In experiments on unstrained CuGd2O4 (I4/mmm), the volume is 12.75 Å³/atom (diffraction). Within PET-OMat-S (machine-learned potential), CuGd2O4 (space group I4/mmm) (uniaxial strain ε = -1.5% along [001]) is found to have a cell volume per atom of 12.9 Å3/atom.
Within PET-OMAD-S (machine-learned potential), SrMgSi (space group P4/nmm) is found to have a cell volume per atom of 25.1 Å3/atom.
Within PET-OMAD-S (machine-learned potential), AlAs2Ga2Sb (space group Imm2) (uniaxial strain ε = -1.5% along [100]) is found to have a cell volume per atom of 24.5 Å3/atom.
Pt7Rh (space group P4/mmm) was studied in GFN1-xTB (tight binding), where its cell volume per atom equals 17.0 Å3/atom.
Within PBEsol+D3, ordered Mg0.2Zn0.8S0.8Se0.2 (space group R3m) is found to have a cell volume per atom of 20.3 Å3/atom.
As measured, MgLu2S4 (Fd-3m) has a volume of 23.44 Å³/atom (diffraction). MgLu2S4 (space group Fd-3m) (started as I41/amd) was studied in MACE-MPA-0+D3(BJ) (machine-learned potential), where its cell volume per atom equals 22.9 Å3/atom.
Within DFT-PBEsol, W3TaGeSi7 (space group Cm) is found to have a cell volume per atom of 13.8 Å3/atom.
As measured, unstrained LaGaO3 (R-3c) has a volume of 11.91 Å³/atom (diffraction). Within PET-OMat-S (machine-learned potential), rhombohedral LaGaO3 (space group R-3c) (+1.5% uniaxial strain along [0001]) is found to have a cell volume per atom of 12.3 Å3/atom.